* MnRuPt2Ni2 in P2/m: GGA-PBEsol mass density 14.39 g/cm3, mean nearest-neighbour distance 2.573 Å, cell parameter a 4.450 Å, cell parameter along the b axis 2.667 Å, cell parameter along the c axis 6.454 Å, β (conventional cell) 91.36 deg
* KBaP in F-43m: RS-DDH strong-absorption onset (α = 10 μm⁻¹) 2.895 eV, optical reflectivity at a wavelength of 589 nm 20.39 %, 589 nm refractive index 2.647, k (589 nm) 0.002, 193 nm refractive index 1.310, k (193 nm) 1.455
* Cu2MnSbS4 in Fmm2, spins parallel: WC mean atomic volume 20.3 Å³ per atom
* CuGaSi2O6 in R3, -2% biaxial strain in the (0001) plane: LDA strain energy 12.36 meV atom⁻¹, direction-averaged in-plane stress σip (positive for tension) -11.06 GPa
* MgV2P2O10 in C2/m: rev-vdW-DF2+U highest spin magnetic moment among all atomic sites 1.029 Bohr magnetons
* ordered In0.6Al0.4Sb0.4As0.6 in Imm2: PET-OMat-S (machine-learned potential) heat of formation -0.22 eV per atom
* CaLaGaSi in Amm2: HSE (remark: without LO-TO splitting) highest-frequency Γ mode without LO–TO splitting 286 cm^-1
* C14H16Cl2N2O6 in P-1, at 2 GPa: r2SCAN+D3(BJ) longest center-to-vertex distance in the N coordination polyhedron 1.018 Å, volume strain εV -10.26 %
* YFe2Sn2 in I4/mmm, on the lattice of YPd2Sn2: r²SCAN total magnetic moment per atom 1.10 μB/atom
* strontium pyrotantalate (Sr2Ta2O7) in Cmc2_1, -0.75% uniaxial strain along [010]: SCAN computed energy gap 3.43 eV; vs measured: unstrained Sr2Ta2O7 (Cmcm): band gap = 4.55 eV (powder)
* Y3Au2Ag3 in P-62m, +1% uniaxial strain along [11-20]: r²SCAN cell parameter a 7.464 Å, cell parameter along the c axis 3.744 Å, mass density 8.989 g/cm3, mean nearest-neighbour distance 2.940 Å, shortest bond length from Y to its first coordination sphere 2.954 Å, longest center-to-vertex distance in the Y coordination polyhedron 3.401 Å
* Sr6Ga2O in Fm-3m: TM heat of formation -0.70 eV per atom
* alpha-iron, +3% biaxial strain in the (110) plane, other dimensions held: PBEsol+DMFT computed energy gap 0.00 eV; vs measured: unstrained Fe (Im-3m): band gap = 0 eV (a metal, no gap)
* ordered CsPbI0.75Cl2.25 in Pm, +2% biaxial strain in the (100) plane: GGA-PBEsol computed lowest direct bandgap 2.572 eV
* La3RhIn3Sn2 in P-62m: mBEEF (remark: doubtful: it includes the strain energy of another functional's geometry) heat of formation -0.83 eV per atom
* BaNiGe3 in I4mm: MACE-MPA-0 (machine-learned potential) elastic stiffness coefficient c44 39.69 GPa, isotropic Poisson ratio (VRH) 0.264, speed of sound (longitudinal, polycrystalline) 4.220 km s⁻¹, shear sound speed (polycrystalline) 2.391 km s⁻¹, θD^el 287.2 K
* ScPd6Sb in P4/mmm, +1.2% biaxial strain in the (100) plane: r²SCAN DOS within ~0.2 eV of EF 0.343 states/eV per atom, strain energy 3.832 meV atom⁻¹, direction-averaged in-plane stress σip (positive for tension) 3.200 GPa
* wolframite indium tantalate in P2/c, +1% biaxial strain in the (001) plane: GGA-PBEsol me* 1.00 m_e
* TiCu3 in Fm-3m: AM05 computed energy gap 0.00 eV
* cadmium titanium oxide (CdTiO3) in Pmc2_1: r²SCAN mean atomic volume 11.1 Å³ per atom; vs measured: CdTiO3 (Pna21): volume = 11.03 Å³/atom (diffraction)
* Li2MgSnS4 in I-4: HSE me* 0.41 m_e
* MnZn2 in P4/mmm: PET-OMat-S (machine-learned potential) (remark: not the ground state) heat of formation 0.17 eV per atom
* rhombohedral LAO, +4.5% shear strain between [0001] and [11-20]: SCAN hole conductivity effective mass (directional harmonic mean) 1.448 m_e, median optical transition energy 9.738 eV, strain energy 7.212 meV atom⁻¹, shearing stress (τ) 5.087 GPa
* MgGeAl2In2O8 in Cm: HSE heat of formation -2.12 eV per atom